* cubic ordered Mg0.75Hg0.25Se in P-43m: r2SCAN meta-GGA volume 27 Å³/atom
* trigonal Br2ClK3 in P-3m1, under 2 GPa pressure: optB88-vdW volume 31 Å³/atom
* rhombohedral AlAs2B3P2 in R3m: GFN1-xTB (tight binding) volume 15 Å³/atom
* monoclinic ordered Ga0.25In0.75As in P2/m: r2SCAN+rVV10 volume 22 Å³/atom
* tetragonal Au3Hg2 in I4/mmm: HSE06 hybrid DFT volume 19 Å³/atom
* Be2Br3I in P1: r2SCAN+D3(BJ) volume 29 Å³/atom
* rock salt CGe: PET-OMat-S (machine-learned potential) volume 11 Å³/atom
* tetragonal BeCu2S4Si in I-42m, biaxially strained by +2% in the (100) plane: r2SCAN+D4 volume 17 Å³/atom
* orthorhombic CuIrW2 in Fmmm: DFT (PBEsol) volume 14 Å³/atom
* trigonal As2BiY3 in P-3m1, biaxially strained by +1.6% in the (0001) plane: HSE06 hybrid DFT volume 27 Å³/atom
* orthorhombic CuIr3 in Cmmm, under uniaxial strain of -1.2% in the [100] direction: optB88-vdW volume 14 Å³/atom
* Hf2SnSe6 in P-3m1: r2SCAN+rVV10+SOC volume 26 Å³/atom
* WCu2In in P4/mmm: HSE06 hybrid DFT volume 15 Å³/atom
* cubic CrGaRu2 in Fm-3m: SCAN volume 13 Å³/atom
* Cs2Rb2OIBr in I4mm: mBEEF volume 43 Å³/atom
* monoclinic ordered Al2S2Te0.5Se0.5 in Cm: rVV10 volume 23 Å³/atom
* zircon O4ScV, under 6 GPa pressure: r2SCAN meta-GGA volume 11 Å³/atom; vs lab value: O4ScV (I41/amd) at ambient pressure: volume 11.72 Å³/atom (diffraction)
* rhombohedral As2Ga5N3 in R3m, biaxially strained by +1% in the (10-10) plane: CHGNet 0.3.0 (machine-learned potential) volume 16 Å³/atom
* monoclinic Co4FePd in P2/m: PET-OMat-S (machine-learned potential) volume 12 Å³/atom
* Cs2AgAuTe2 in P-6m2, -0.5% uniaxial strain along [0001]: r2SCAN50 volume 36 Å³/atom
* monoclinic ordered AgIn0.5Ga0.5F3 in C2/m: PET-MAD-S 1.6 (machine-learned potential) volume 14 Å³/atom
* tetragonal MgNa2S4Si in I-42m: LDA+SOC volume 19 Å³/atom
* Ti5Ge in Cmmm: PET-OMat-S (machine-learned potential) volume 17 Å³/atom
* trigonal Co9Mo2V in P-3m1: r2SCAN+rVV10 volume 11 Å³/atom